- orthorhombic BeSiN2: DFT-r2SCAN lattice thermal conductivity κa at room temperature from r2SCAN BTE calculations 150.31 W/(m K), r2SCAN lattice thermal conductivity κL in the b direction at room temperature from the phonon Boltzmann equation 144.57 W/(m K), lattice thermal conductivity along the c axis at room temperature (BTE, r2SCAN) 152.57 W/(m K), phonon mean free path at 50% cumulative lattice thermal conductivity at room temperature (BTE, r2SCAN) 205.0 nm, average lattice thermal conductivity κL at room temperature without isotope scattering (Boltzmann transport equation, r2SCAN) 154.75 W/(m K), 4-phonon to total scattering rate ratio for heat-carrying modes (phonon BTE, r2SCAN, 300 K) 1.8 %
- CdPrRbS3 (space group P63mc, hexagonal), carriers: electrons: PBEsol, with HSE06's band energies acoustic-phonon resistivity share ρac/ρ for electrons (nearest 5%) 0.00 %, electron density-of-states effective mass (HSE06) 0.29 m0
- zircon-type ScAsO4 (space group I41/amd): DFT-r2SCAN direction-averaged CLTE at room temperature (full QHA with r2SCAN) 5.0 ppm/K, degree of cancellation of the positive thermal expansivity contribution by negative-γ phonon modes at room temperature (r2SCAN meta-GGA) 10 %, ratio of lattice thermal conductivity to coefficient of linear thermal expansion at room temperature (r2SCAN) 2.07 MW/m
- SnMg4As2Se3(100) surface (space group I-4m2, tetragonal): DFT-r2SCAN specific surface energy 0.63 J/m2
- La5Sr4C18 (space group C2/m, monoclinic): DFT-r2SCAN K0 77 GPa
- ZnSb2O6 (space group P-31m, trigonal): DFT-r2SCAN atomic volume 11.6 Å3/atom; vs measured: ZnSb2O6 (P42/mnm): volume = 11.19 Å³/atom (diffraction)
- CaTiVCo2Sb3 (space group P3m1): DFT-r2SCAN E_form -0.57 eV per atom
- Ga3Rh5O12 (space group P1): DFT-HSE06 computed direct gap Eg^dir 3.00 eV
- B4 MgSe: DFT-r2SCAN atomic volume 26.2 Å3/atom
- Pd2MgLi3H12 (space group P-4m2, tetragonal), spin-orbit: if heavy: DFT-r2SCAN α²F-weighted log-average phonon energy from r2SCAN, including any correction for SOC 54.1 meV, defect-free London length λL calculated with r2SCAN, including the spin-orbit correction if any 69 nm, coherence length ξ of the defect-free superconductor from r2SCAN, with any correction for spin-orbit interaction 21 nm, r2SCAN Fermi-surface spread of the superconducting gap Δk, including any spin-orbit correction 15 %, product λ⟨ω²⟩ of EPC constant and mean square phonon frequency in r2SCAN, with any SOC correction 9342 meV²
- HgAg2GeS4 (space group I-4, tetragonal): DFT-r2SCAN E_form -0.29 eV per atom
- PbTa2C (space group P63/mmc, hexagonal): DFT-r2SCAN magnetization M 0.00 μ_B/atom
- InMnNaF6(211) surface (space group P42nm, tetragonal): r²SCAN+U specific surface energy 0.60 J/m2
- ScSbTe3 (space group Pnma, orthorhombic): PBEsol, with HSE06's band energies (remark: not converged) hole transport lifetime τtr 28 fs, mobility of holes along the most favourable axis, computed using full matrix elements 97 cm² V⁻¹ s⁻¹, weighted hole mobility μw,h 73 cm² V⁻¹ s⁻¹
- CaO2 (space group C2/c, monoclinic), gap: HSE06, wavelength: 589, thickness: 500: DFT-r2SCAN computed EP at the smallest direct gap 0.03 eV
- W2Na3O7 (space group Cmc21, orthorhombic), wavelength: 633, thickness: 10: PBEsol, for the best-conducting or the mean polarisation lowest plasmon energy ħω_p (highest-conductivity or averaged polarization) 1.67 eV
- As2TeO8 (space group Cc): DFT-HSE06 computed Eg 3.50 eV
- Be4P2S (space group I-4m2, tetragonal): r²SCAN+rVV10 magnetization M 0.00 μ_B/atom
- In2NaSe2 (space group R-3m, rhombohedral): r²SCAN+rVV10 crystallographic density Dx 5.46 g/cm^3, formation energy with respect to competing phases -15 meV per atom, cohesive energy 3.19 eV per atom, electronic DOS g(EF) 0.18 per eV per atom
- Mo2TcSi (space group P42/mmc), (112) surface: DFT-r2SCAN E_vac − EF 4.27 eV
- GaAuZn2Te4 (space group I-42m, tetragonal): DFT-r2SCAN computed Eg 0.78 eV
- AlCd3CuTe5 (space group C2221, orthorhombic): HSE06 with spin-orbit coupling computed Eg 1.48 eV
- MgSb2 (space group I4122, tetragonal), temperature: 600, bands: hse06, carriers: electrons, doping: 19: r²SCAN's bands fitted to HSE06's (with spin-orbit coupling) Eg of the adopted band structure in HSE06 with spin-orbit interaction 1.27 eV
- ZnMoTi2 (space group P4/mmm, tetragonal), spin-orbit: if heavy: linear response in r²SCAN electron-phonon mass enhancement parameter λ 0.61